{"compound": "hafnium disulfide", "system": "nanosheet, lattice fixed to that of PtS2", "method": "HSE06@PBE", "calculated band gap [eV]": 1.94}
{"compound": "Ti2GaAl", "space_group": "P4/mmm, #123", "method": "DFT (PBE)", "lattice constant a [Å]": 2.822, "lattice constant c [Å]": 8.021, "density [g/cm³]": 5.002, "mean distance to the nearest neighbour [Å]": 2.810, "shortest distance from Ti to its first shell of neighbours [Å]": 2.806, "longest distance from Ti to its first shell of neighbours [Å]": 2.852}
{"compound": "tantalum pentoxide", "space_group": "Pbam, #55", "expt.": "Ta2O5 (Pmmm): volume = 12.73 Å³/atom (diffraction)", "method": "PET-OMat-S (machine-learned potential)", "volume [Å³/atom]": 18.1}
{"compound": "In5P4As", "space_group": "I-4m2, #119", "method": "RPBE", "calculated band gap [eV]": 0.33}
{"compound": "Mg2TiHfO6", "space_group": "R3, #146", "method": "SevenNet-l3i5+D3(BJ) (machine-learned potential)", "volume [Å³/atom]": 10.9}
{"compound": "RuCoPtNi", "space_group": "Pmm2, #25", "method": "DFT (PBEsol)", "remark": "doubtful", "net moment [μB/atom]": 0.30}
{"compound": "IrCS4", "space_group": "P2_1/c, #14", "system": "-0.75% [100] uniaxial strain", "method": "DFT (PBEsol)", "longest distance from C to its first shell of neighbours [Å]": 1.572, "mean transverse strain [%]": 0.078}
{"compound": "BaCd2Sb2", "space_group": "P-3m1", "system": "on the lattice of BaCd2As2", "method": "DFT-LDA", "calculated band gap [eV]": 0.21}
{"compound": "KLaZr2O6", "space_group": "I-42m", "method": "MACE-MPA-0 (machine-learned potential)", "lowest optical phonon at the zone centre (negative if imaginary) [cm⁻¹]": -109.7}
{"compound": "CuPt-ordered In2PAs", "method": "DFT (PBEsol)", "energy of formation [eV/atom]": -0.19}
{"compound": "HgZn", "space_group": "R-3m, #166", "method": "DFT (PBE)", "calculated band gap [eV]": 0.00}
{"compound": "Ti2TaAl3", "space_group": "Pmmm, #47", "system": "+3% biaxial strain in (100), no Poisson relaxation", "method": "DFT (PBE)", "calculated band gap [eV]": 0.00}